Simulation summary

compound; space group; system; experiment; theory; remark; result
B1 NbC; -; -; -; DFT-r2SCAN; -; "density of states within about 0.4 eV of the Fermi energy 0.351 states/eV per atom; Drude plasma energy ħω_p averaged over directions 7.661 eV; bulk resistivity × MFP, directional mean 7.148 10⁻¹⁶ Ω m²"
Ta6SnSb; Pm-3; -; -; DFT (LDA); -; "density of states within about 0.4 eV of the Fermi energy 0.849 states/eV per atom; largest normal-mode wavenumber at the simulation cell's Brillouin-zone center 197.4 1/cm"
CdPb3; Pm-3m; -; -; DFT-PBEsol; doubtful; "density of states within about 0.4 eV of the Fermi energy 0.500 states/eV per atom; mixing enthalpy (reference states: Pb and Cd, both in space group Fm-3m) 45.47 meV/atom"
TiAl; P-6m2; 3 + 3 superlattice; -; DFT-r2SCAN; -; "density of states within about 0.4 eV of the Fermi energy 0.855 states/eV per atom; Drude plasma energy ħω_p averaged over directions 4.390 eV; Drude plasma frequency for light polarized in the basal plane 4.887 eV; ħω_p,c 3.168 eV; bulk resistivity × MFP, directional mean 10.03 10⁻¹⁶ Ω m²; ab-plane ρ × λ 8.385 10⁻¹⁶ Ω m²"
Rb2Na; P-3m1; -; -; DFT-PBEsol; -; "density of states within about 0.4 eV of the Fermi energy 0.705 states/eV per atom; mixing enthalpy (reference states: Rb and Na, both in space group Im-3m) 23.33 meV/atom"
In3W; Fm-3m; -; -; PW91; -; density of states within about 0.4 eV of the Fermi energy 1.105 states/eV per atom
Ru2RhAl3; P-3m1; -; -; DFT-PBEsol; doubtful; density of states within about 0.4 eV of the Fermi energy 0.504 states/eV per atom
LaY3S4; Pm-3m; -; -; DFT-PBEsol; -; "density of states within about 0.4 eV of the Fermi energy 0.458 states/eV per atom; G_VRH 44.76 GPa; Hill-averaged Young's modulus 116.8 GPa; largest normal-mode wavenumber at the simulation cell's Brillouin-zone center 328.3 1/cm; mixing enthalpy with respect to Fm-3m LaS and Fm-3m YS 38.47 meV/atom; Hill-averaged Poisson ratio 0.304"
D022 NbAl3; I4/mmm; -; -; DFT-PBEsol; -; "density of states within about 0.4 eV of the Fermi energy 0.155 states/eV per atom; G_VRH 110.7 GPa; Hill-averaged Young's modulus 260.4 GPa; elastic stiffness constant C11 258.4 GPa; elastic stiffness constant C12 101.1 GPa; elastic stiffness constant C13 50.48 GPa"
NbMo; Pm-3m; -; -; DFT-r2SCAN; -; density of states within about 0.4 eV of the Fermi energy 0.631 states/eV per atom
PtCu3; Pm-3m; -; -; DFT-PBEsol; -; "density of states within about 0.4 eV of the Fermi energy 0.409 states/eV per atom; G_VRH 63.67 GPa; Hill-averaged Young's modulus 172.5 GPa; elastic stiffness constant C11 244.8 GPa; elastic stiffness constant C12 174.0 GPa; elastic stiffness constant C44 94.32 GPa"
ScTi2B6; R-3m; -; -; DFT-PBE; -; "density of states within about 0.4 eV of the Fermi energy 0.205 states/eV per atom; mixing enthalpy with respect to P6/mmm TiB2 and P6/mmm ScB2 8.764 meV/atom"
D022 TaAl3; I4/mmm; -; -; SCAN; -; density of states within about 0.4 eV of the Fermi energy 0.163 states/eV per atom
fcc Li; -; -; -; DFT-r2SCAN; -; "density of states within about 0.4 eV of the Fermi energy 0.440 states/eV per atom; energy relative to the body-centred cubic (bcc) structure -2.29 meV/atom"
Rb3W; Fm-3m; -; -; DFT-r2SCAN; doubtful; density of states within about 0.4 eV of the Fermi energy 2.300 states/eV per atom
RuRhAl2; P4/mmm; m/n superlattice, m = 2, n = 2; -; DFT-PBEsol; -; density of states within about 0.4 eV of the Fermi energy 0.415 states/eV per atom
rock-salt HfC; Fm-3m; -; -; DFT-PBEsol; -; "density of states within about 0.4 eV of the Fermi energy 0.151 states/eV per atom; Drude plasma energy ħω_p averaged over directions 3.555 eV; bulk resistivity × MFP, directional mean 27.04 10⁻¹⁶ Ω m²"
TiSi2; I4/mcm; -; -; DFT-PBEsol; -; density of states within about 0.4 eV of the Fermi energy 0.897 states/eV per atom
maldonite (Au2Bi); -; -; -; revPBE; -; density of states within about 0.4 eV of the Fermi energy 0.259 states/eV per atom
LiLa3; Pm-3m; -; -; DFT-PBE; -; "density of states within about 0.4 eV of the Fermi energy 1.573 states/eV per atom; G_VRH 8.91 GPa; Hill-averaged Young's modulus 23.85 GPa; Hill-averaged Poisson ratio 0.339; polycrystalline P-wave velocity 2.643 km s⁻¹; transverse wave speed cT in a polycrystalline solid 1.306 km s⁻¹"
B2 RuAl; -; -; -; optB86b-vdW; -; "density of states within about 0.4 eV of the Fermi energy 0.743 states/eV per atom; Drude plasma energy ħω_p averaged over directions 7.765 eV; bulk resistivity × MFP, directional mean 5.583 10⁻¹⁶ Ω m²"
ordered ScAl0.5In2.5; I4/mmm; -; -; DFT-PBEsol; -; "density of states within about 0.4 eV of the Fermi energy 0.441 states/eV per atom; G_VRH 33.37 GPa; Hill-averaged Young's modulus 86.31 GPa; largest normal-mode wavenumber at the simulation cell's Brillouin-zone center 221.7 1/cm; mixing enthalpy with respect to Pm-3m ScAl3 and Pm-3m ScIn3 31.68 meV/atom; Hill-averaged Poisson ratio 0.293"
Cu; Fm-3m; -; shear modulus 48 GPa (polycrystal, 293 K), Young's modulus 120 GPa (hard drawn), C11 169 GPa, C12 123 GPa (fcc, single crystal, 298 K), C44 75 GPa (from elastic measurements); DFT-PBEsol; -; "density of states within about 0.4 eV of the Fermi energy 0.317 states/eV per atom; G_VRH 59.02 GPa; Hill-averaged Young's modulus 158.2 GPa; elastic stiffness constant C11 205.0 GPa; elastic stiffness constant C12 144.6 GPa; elastic stiffness constant C44 92.18 GPa"
Mo; Im-3m; -; -; DFT (LDA); -; density of states within about 0.4 eV of the Fermi energy 0.648 states/eV per atom
Mo3W; Fm-3m; -; -; DFT-PBEsol; -; "density of states within about 0.4 eV of the Fermi energy 0.601 states/eV per atom; G_VRH 134.8 GPa; Hill-averaged Young's modulus 350.7 GPa; largest normal-mode wavenumber at the simulation cell's Brillouin-zone center 228.8 1/cm; mixing enthalpy (reference states: Mo and W, both in space group Im-3m) -4.823 meV/atom; Hill-averaged Poisson ratio 0.300"
AgPb3; Pm-3m; -; -; DFT-PBE; -; density of states within about 0.4 eV of the Fermi energy 0.419 states/eV per atom
Sc2CuAu; P4/mmm; -; -; LDA+SOC; -; density of states within about 0.4 eV of the Fermi energy 0.826 states/eV per atom
ordered Ta0.75Nb0.25; Fm-3m; -; -; DFT-PBE; -; "density of states within about 0.4 eV of the Fermi energy 1.353 states/eV per atom; G_VRH 59.89 GPa; Hill-averaged Young's modulus 162.6 GPa; largest normal-mode wavenumber at the simulation cell's Brillouin-zone center 183.2 1/cm; mixing enthalpy (reference states: Nb and Ta, both in space group Im-3m) 0.449 meV/atom; Hill-averaged Poisson ratio 0.357"
B2 MgTl; Pm-3m; -; -; DFT-PBEsol; -; density of states within about 0.4 eV of the Fermi energy 0.387 states/eV per atom
TaTiC2; P4/mmm; 1 + 1 superlattice; -; DFT-r2SCAN; doubtful; density of states within about 0.4 eV of the Fermi energy 0.277 states/eV per atom
rock-salt HfN; Fm-3m; -; -; DFT-PBE; -; density of states within about 0.4 eV of the Fermi energy 0.308 states/eV per atom
HfAl3B8; P6/mmm; -; -; optB88-vdW; -; density of states within about 0.4 eV of the Fermi energy 0.153 states/eV per atom